DFT results

Measurements on unstrained ZnS (10-layer polytype, P63mc) find a volume of 19.76 Å³/atom (diffraction).
Q: What does Stillinger-Weber (force field) give for 10H-ZnS [P63mc] (-1.5% uniaxial strain along [11-20])?
A: The V/N is 19.7 Å3/atom.

Task: estimate the PBEsol result for Cd2SSe [P-4m2] (-3.6% biaxial strain in the (001) plane).
Answer: theoretical lowest direct bandgap 0.540 eV

Task: estimate the PBE result for GeSi4 [C2/m] (+3% uniaxial strain along [010]).
Answer: V/N 21.4 Å3/atom

Task: estimate the SevenNet-l3i5 (machine-learned potential) result for IrCu7 [P4/mmm] (+0.75% uniaxial strain along [110]).
Answer: V/N 12.3 Å3/atom

Experimentally, AlN (P63mc) has a volume of 10.43 Å³/atom (diffraction).
Q: What does CHGNet 0.3.0 (machine-learned potential) give for wurtzite AlN [P63mc]?
A: The V/N is 10.6 Å3/atom.

Q: What does SevenNet-0 (machine-learned potential) give for PtPdMn₂ [C2/m, No. 12] (remark: not the ground state; without LO-TO splitting)?
A: The highest phonon wavenumber at q = 0 (without LO–TO splitting) is 272 cm^-1.

Q: What does AM05 give for AuAl [R3̄m, No. 166]?
A: The density of states within about 0.2 eV of the Fermi energy is 0.349 states/eV per atom and the avg. Fermi velocity v_F is 10.54 10⁵ m/s.

Task: estimate the optB88-vdW result for Hf2ZrSe5Te [Cm] (+3% biaxial strain in the (100) plane, other dimensions held).
Answer: strain energy 13.21 meV/atom and mean in-plane stress σ_∥ (positive = tensile) 2.518 GPa

Q: What does SevenNet-0 (machine-learned potential) give for ThNi₂ [Fd3̄m, No. 227]?
A: The incompressibility is 126 GPa.

Task: estimate the PBEsol+U result for BaTiO2S [P4/mmm] (at 5 GPa).
Answer: V/N 15.5 Å3/atom

Q: What does PBE give for BaSrHfTiO₆ [P4/nmm, No. 129] ((001) plane strained biaxially by -2.25%)?
A: The directional harmonic mean hole mass ⟨1/m_h*⟩⁻¹ is 1.479 m₀, the strain energy is 15.99 meV/atom and the mean in-plane stress σ_∥ (positive = tensile) is -8.747 GPa.

Task: estimate the r2SCAN result for Cs₂SnGeCl₆ [Pm, No. 6] (remark: doubtful).
Answer: directional harmonic mean hole mass ⟨1/m_h*⟩⁻¹ 1.810 m₀

Q: What does MACE-MPA-0 (machine-learned potential) give for Pb₂ZrGeN₄ [Cm, No. 8]?
A: The V/N is 17.3 Å3/atom.

Q: What does PBE give for W₂Ir₃Cu₃ [P4̄m2, No. 115] (external pressure of 15 GPa)?
A: The V/N is 13.3 Å3/atom.

Q: What does revTPSS give for a 2D form of InS (under an in-plane biaxial strain of +1.6%)?
A: The VBM depth below vacuum is 6.40 eV.

Q: What does PET-OMat-S (machine-learned potential) give for SnSi₄C₅ [R3m, No. 160] (uniaxial [11̄00] strain of -0.8%)?
A: The V/N is 11.5 Å3/atom.

Task: estimate the PET-MAD-S 1.6 (machine-learned potential) result for CoCuSi₄ [R3̄m, No. 166] ((0001) plane strained biaxially by +1.5%).
Answer: V/N 13.7 Å3/atom

Q: What does PBE give for Sn₄GeSTe₄ [R3m, No. 160]?
A: The lattice parameter along the a axis is 4.382 Å, the c lattice constant is 55.19 Å, the calculated density is 5.916 g/cm^3 and the mean nearest-neighbor separation is 2.983 Å.

Q: What does PBEsol+SOC give for a sheet of PtSe2 (+1.5% biaxial strain in its plane)?
A: The strain energy is 5.124 meV/atom and the mean in-plane stress (σ_xx + σ_yy)/2 (negative in compression) is 1.372 N/m.

Task: estimate the PET-OMat-S (machine-learned potential) result for CoCu [Imma, No. 74].
Answer: V/N 11.3 Å3/atom

Task: estimate the MACE-MPA-0 (machine-learned potential) result for In₆GeS [P6̄m2, No. 187].
Answer: lowest zone-center optical phonon frequency (negative if imaginary) -47.83 cm^-1

Q: What does PBE give for PbAl₂ZrO₆ [P3̄m1, No. 164]?
A: The electron effective mass m* is 1.47 m₀.

Task: estimate the PW91 result for InGa₂AlAs₄ [P4̄m2, No. 115] (uniaxial [100] strain of -2.4%).
Answer: strain energy 4.522 meV/atom and tension-positive uniaxial stress -2.391 GPa

Q: What does PBE give for Mg₄As₂O₉ [P3̄c1, No. 165] ((0001) plane strained biaxially by -2.4%) (remark: doubtful)?
A: The directional harmonic mean hole mass ⟨1/m_h*⟩⁻¹ is 3.261 m₀.

Q: What does HSE06 give for a 2D form of Sn₂NBr?
A: The conduction band minimum below the vacuum level is 4.63 eV.

Q: What does SCAN give for AlLuTa2O8 [P2]?
A: The V/N is 11.2 Å3/atom.

Task: estimate the PBEsol result for ZnSiO₃ [Ibam, No. 72].
Answer: maximum first-shell bond length around oxygen 1.640 Å

As measured, Cu (Fm-3m) has a shear modulus of 44 GPa (approximate), a Young's modulus of 120 GPa (293 K, soft), a C11 of 168.4 GPa (single crystal, 300 K, adiabatic) and a C12 of 121.4 GPa (cubic, single crystal, 298 K).
Q: What does PBE give for Cu?
A: The density of states within about 0.2 eV of the Fermi energy is 0.307 states/eV per atom, the avg. Fermi velocity v_F is 10.79 10⁵ m/s, the shear modulus (VRH average) is 52.60 GPa, the Hill-averaged Young's modulus is 140.8 GPa, the C11 is 181.1 GPa and the C12 is 126.6 GPa.

Q: What does PBEsol give for L21 MnNi₂Ge?
A: The max. atomic spin moment m_s is 3.222 μ_B, the shear modulus (VRH average) is 29.32 GPa, the Hill-averaged Young's modulus is 83.57 GPa and the Voigt-Reuss-Hill Poisson ratio ν_VRH is 0.425.

Q: What does SevenNet-0+D3(BJ) (machine-learned potential) give for Y6ScInN8 [R-3m] (remark: without LO-TO splitting)?
A: The highest phonon wavenumber at q = 0 (without LO–TO splitting) is 566 cm^-1.

As measured, MgAl2S4 (Pnma) has a volume of 19.10 Å³/atom (diffraction).
Task: estimate the MACE-MPA-0 (machine-learned potential) result for MgAl2S4 [Fd-3m].
Answer: V/N 19.1 Å3/atom

Q: What does PBE give for Ti3HfCP3 [R3m] (-1.5% uniaxial strain along [0001])?
A: The density of states within about 0.2 eV of the Fermi energy is 0.492 states/eV per atom, the strain energy is 1.822 meV/atom and the tension-positive uniaxial stress is -2.508 GPa.